At the HSE06+D3 level, monoclinic CaB₃O₃(OH)₅·4H₂O (space group P2₁/c, monoclinic) shows a lattice parameter a of 8.302 Å, a b-axis length of 11.978 Å, a lattice constant c of 10.525 Å and a beta of 114.55 degrees. Experimentally, Zr2Ga (I4/mcm) has a volume of 20.39 Å³/atom (diffraction). At the HSEsol level, Zr2Ga (space group I4/mcm) shows a volume of 19.8 Å^3/atom. At the r2SCAN+rVV10 level, inverse spinel nickel ferrite (space group Imma, orthorhombic) (remark: the highest polar mode's) shows a TO phonon wavenumber at the Brillouin zone centre of 672 cm-1. At the vdW-DF3-opt2 level, orthorhombic iron diselenide shows a shear modulus of a randomly oriented polycrystal of 96.3 GPa, an orientation-averaged Young's modulus of 231 GPa, an isotropic Poisson's ratio of 0.199, a single-crystal elastic constant C11 of 228 GPa, a single-crystal elastic constant C12 of 49.4 GPa and a single-crystal elastic constant C13 of 91.8 GPa. In the lab, EuB6 (Pm-3m) shows a C44 of 60 GPa (single crystal, 200 K, ultrasonic). According to BEEF-vdW, EuB6 (space group Pm-3m) has a single-crystal elastic constant C33 of 428 GPa, a single-crystal elastic constant C44 of 66.3 GPa and a single-crystal elastic constant C66 of 66.3 GPa. According to BEEF-vdW, o-Fe₇C₃ (space group Pnma, orthorhombic) has a formation energy per atom of 0.12 eV atom⁻¹. As measured, MgWO4 (P2/c) has a bulk modulus of 144 GPa (single crystal, high-pressure single-crystal diffraction of Macavei and Schulz). At the optB88-vdW level, wolframite-type magnesium tungstate shows a compression modulus of 142 GPa. In experiments on S (R-3), the volume is 24.10 Å³/atom (diffraction). At the PBE0 level, rhombohedral S (space group R-3) (remark: it relaxed far from the starting structure) shows a volume of 32.9 Å^3/atom.